{"compound": "TaNbP2", "space_group": "P3m1", "method": "PBE", "remark": "doubtful", "N(E) within ~0.2 eV of EF [states/eV per atom]": 0.417}
{"compound": "Mo2RuCoSi2", "space_group": "Pmmm", "method": "RPBE", "N(E) within ~0.2 eV of EF [states/eV per atom]": 0.668}
{"compound": "Be", "space_group": "P63/mmc, #194", "method": "r2SCAN", "N(E) within ~0.2 eV of EF [states/eV per atom]": 0.064, "G_VRH [GPa]": 164.2, "polycrystalline Young's modulus (Hill) [GPa]": 342.2, "elastic stiffness coefficient c11 [GPa]": 318.3, "elastic stiffness coefficient c12 [GPa]": 30.97, "elastic stiffness coefficient c13 [GPa]": 6.99, "experiment": "shear modulus = 150 GPa (polycrystal), Young's modulus = 303 GPa (298 K), C11 = 281 GPa (hexagonal, single crystal), C12 = 28 GPa (single crystal), C13 = 14 GPa (single crystal, 300 K)"}
{"compound": "cubic perovskite BaNbO3", "space_group": "Pm-3m", "method": "r2SCAN", "N(E) within ~0.2 eV of EF [states/eV per atom]": 0.250, "G_VRH [GPa]": 97.42, "polycrystalline Young's modulus (Hill) [GPa]": 248.7, "elastic stiffness coefficient c11 [GPa]": 341.1, "elastic stiffness coefficient c12 [GPa]": 107.4, "elastic stiffness coefficient c44 [GPa]": 86.26}